First-principles data

compound, symmetry, system, method, remark, result, lab value
β-SnSe, "Cmcm, #63", -, rev-vdW-DF2, doubtful, cell parameter along the c axis 4.273 Å, -
rhombohedral graphite (C), R-3m, started as R-3m (form 1), rVV10, doubtful, cell parameter along the c axis 10.12 Å, "a = 2.46, c = 10.06 Å (graphite, rhombohedral)"
ordered In0.4Ga0.6Sb, "R3m, #160", -, DFT-PBEsol, doubtful, cell parameter along the c axis 54.48 Å, -
Ge2 Pd1 Sr1 Zn1, "I-4m2, #119", +3% uniaxial strain along [100], DFT-PBE, -, cell parameter along the c axis 10.61 Å; crystallographic density D_x 6.485 g/cc; average distance from each atom to its closest neighbor 2.730 Å; smallest first-neighbour distance of zinc 2.565 Å; longest Zn–X distance (X = first-shell neighbor) 2.622 Å; ⟨ε_⊥⟩ -0.664 %, -
Al1 Fe2 Mn1, "I4/mmm, #139", +1% biaxial strain in the (100) plane, DFT-PBEsol, -, cell parameter along the c axis 5.645 Å; crystallographic density D_x 7.230 g/cc; average distance from each atom to its closest neighbor 2.422 Å; smallest first-neighbour distance of manganese 2.422 Å; longest Mn–X distance (X = first-shell neighbor) 2.449 Å; strain perpendicular to the (100) plane -0.507 %, -
N8 Si5 Zr1, "I-4, #82", +1.6% uniaxial strain along [100], DFT-PBE, -, cell parameter along the c axis 6.634 Å; crystallographic density D_x 3.818 g/cc; average distance from each atom to its closest neighbor 1.766 Å; smallest first-neighbour distance of nitrogen 1.709 Å; longest N–X distance (X = first-shell neighbor) 1.830 Å; ⟨ε_⊥⟩ -1.013 %, -
Au6CdZrSe6, R3, at 6 GPa, DFT-PBEsol, doubtful, cell parameter along the c axis 19.47 Å, -
NiAs-type CrSb, -, -1% uniaxial strain along [11-20], DFT-PBE, -, cell parameter along the c axis 5.896 Å; crystallographic density D_x 7.031 g/cc; average distance from each atom to its closest neighbor 2.743 Å; smallest first-neighbour distance of chromium 2.743 Å; longest Cr–X distance (X = first-shell neighbor) 2.948 Å; ⟨ε_⊥⟩ 0.320 %, "unstrained CrSb (NiAs type (B8), P63/mmc): a = 4.12, c = 5.48 Å; unstrained CrSb (hexagonal, P63/mmc): density 7.11 g/cm³ (298 K)"
Cu1 H1, "P63mc, #186", -2% biaxial strain in the (10-10) plane, DFT-PBEsol, -, cell parameter along the c axis 4.409 Å; crystallographic density D_x 6.981 g/cc; average distance from each atom to its closest neighbor 1.708 Å; smallest first-neighbour distance of hydrogen 1.708 Å; longest H–X distance (X = first-shell neighbor) 1.717 Å; strain perpendicular to the (10-10) plane 2.603 %, "unstrained Cu1 H1 (wurtzite, P63mc): a = 2.89, c = 4.61 Å (X-ray and neutron diffraction), density 6.39 g/cm³"
Ba10N5ClBr4, R-3m, +0.75% uniaxial strain along [11-20], DFT-PBEsol, -, cell parameter along the c axis 116.8 Å; crystallographic density D_x 5.234 g/cc; average distance from each atom to its closest neighbor 2.932 Å; smallest first-neighbour distance of nitrogen 2.778 Å; longest N–X distance (X = first-shell neighbor) 2.800 Å; ⟨ε_⊥⟩ -0.232 %, -
Al2 As2 Co1 Fe1, "R-3m, #166", +1% biaxial strain in the (11-20) plane, DFT-PBE, -, cell parameter along the c axis 21.32 Å; crystallographic density D_x 5.805 g/cc; average distance from each atom to its closest neighbor 2.429 Å; smallest first-neighbour distance of cobalt 2.414 Å; longest Co–X distance (X = first-shell neighbor) 2.425 Å; strain perpendicular to the (11-20) plane -1.007 %, -
ordered Cd0.5Hg0.5Cl2, "P-4m2, #115", -, PBE+D3(BJ), doubtful, cell parameter along the c axis 8.142 Å, -
Mg1 Mo1 O6 Sr2, "I4/m, #87", +2.4% uniaxial strain along [100], DFT-PBEsol, -, cell parameter along the c axis 7.891 Å; crystallographic density D_x 5.277 g/cc; average distance from each atom to its closest neighbor 2.060 Å; smallest first-neighbour distance of molybdenum 1.910 Å; longest Mo–X distance (X = first-shell neighbor) 1.921 Å; ⟨ε_⊥⟩ -0.549 %, "unstrained Mg1 Mo1 O6 Sr2 (I4/m): a = 5.571, c = 7.923 Å (298 K, neutron powder diffraction)"
Hf3 N5 Nb2, "R-3m, #166", -1% uniaxial strain along [1-100], DFT (r2SCAN), -, cell parameter along the c axis 39.00 Å; crystallographic density D_x 11.80 g/cc; average distance from each atom to its closest neighbor 2.220 Å; smallest first-neighbour distance of niobium 2.224 Å; longest Nb–X distance (X = first-shell neighbor) 2.235 Å; ⟨ε_⊥⟩ 0.294 %, -
Cu1 Mg1 O2, "P4mm, #99", -, rev-vdW-DF2, doubtful, cell parameter along the c axis 10.33 Å, -
Li2 Nb1 P1 S6, "R3, #146", +2% uniaxial strain along [1-100], PBE+D3(BJ), -, cell parameter along the c axis 17.81 Å; crystallographic density D_x 2.787 g/cc; average distance from each atom to its closest neighbor 2.173 Å; smallest first-neighbour distance of lithium 2.398 Å; longest Li–X distance (X = first-shell neighbor) 2.442 Å; ⟨ε_⊥⟩ -0.465 %, -
MoSSe, P-6m2, -, PBE+D3(BJ), doubtful, cell parameter along the c axis 12.40 Å, -
ordered Cd0.5Zn0.5Te, "P-4m2, #115", -1.5% uniaxial strain along [100], DFT-PBEsol, -, cell parameter along the c axis 6.377 Å; crystallographic density D_x 5.840 g/cc; average distance from each atom to its closest neighbor 2.678 Å; smallest first-neighbour distance of cadmium 2.790 Å; longest Cd–X distance (X = first-shell neighbor) 2.793 Å; ⟨ε_⊥⟩ 0.464 %, -
Cr2 Mn1 O4, "I41md, #109", +3% biaxial strain in the (100) plane, DFT-PBEsol, -, cell parameter along the c axis 8.434 Å; crystallographic density D_x 4.968 g/cc; average distance from each atom to its closest neighbor 1.997 Å; smallest first-neighbour distance of chromium 1.984 Å; longest Cr–X distance (X = first-shell neighbor) 2.022 Å; strain perpendicular to the (100) plane -2.908 %, "unstrained Cr2 Mn1 O4 (phase not stated): density 4.97 g/cm³ (293 K, cubic)"
TaMn2 Laves phase, -, -2% biaxial strain in the (10-10) plane, DFT-PBEsol, -, cell parameter along the c axis 7.638 Å; crystallographic density D_x 12.94 g/cc; average distance from each atom to its closest neighbor 2.437 Å; smallest first-neighbour distance of tantalum 2.716 Å; longest Ta–X distance (X = first-shell neighbor) 2.943 Å; strain perpendicular to the (10-10) plane 2.233 %, "unstrained TaMn2 (C14, P63/mmc): a = 4.87, c = 7.95 Å"
Cd1 S1 Se3 Zn3, "R3m, #160", +1% uniaxial strain along [1-100], DFT (r2SCAN), -, cell parameter along the c axis 9.899 Å; crystallographic density D_x 5.121 g/cc; average distance from each atom to its closest neighbor 2.423 Å; smallest first-neighbour distance of zinc 2.369 Å; longest Zn–X distance (X = first-shell neighbor) 2.474 Å; ⟨ε_⊥⟩ -0.307 %, -
BN, P63/mmc, +0.5% biaxial strain in the (0001) plane, rVV10, doubtful, cell parameter along the c axis 6.696 Å, "unstrained BN (hexagonal, graphite-like (B12), P63/mmc): a = 2.51, c = 6.69 Å"
Na2 O6 Ti1 W1, "R3, #146", -0.5% uniaxial strain along [11-20], DFT-PBE, -, cell parameter along the c axis 13.57 Å; crystallographic density D_x 5.336 g/cc; average distance from each atom to its closest neighbor 1.969 Å; smallest first-neighbour distance of oxygen 1.844 Å; longest O–X distance (X = first-shell neighbor) 2.060 Å; ⟨ε_⊥⟩ 0.168 %, -
ordered W0.5Mo0.5O3, "P4cc, #103", -0.5% biaxial strain in the (100) plane, DFT-PBEsol, -, cell parameter along the c axis 7.934 Å; crystallographic density D_x 5.841 g/cc; average distance from each atom to its closest neighbor 1.812 Å; longest W–X distance (X = first-shell neighbor) 1.897 Å; strain perpendicular to the (100) plane 0.102 %, -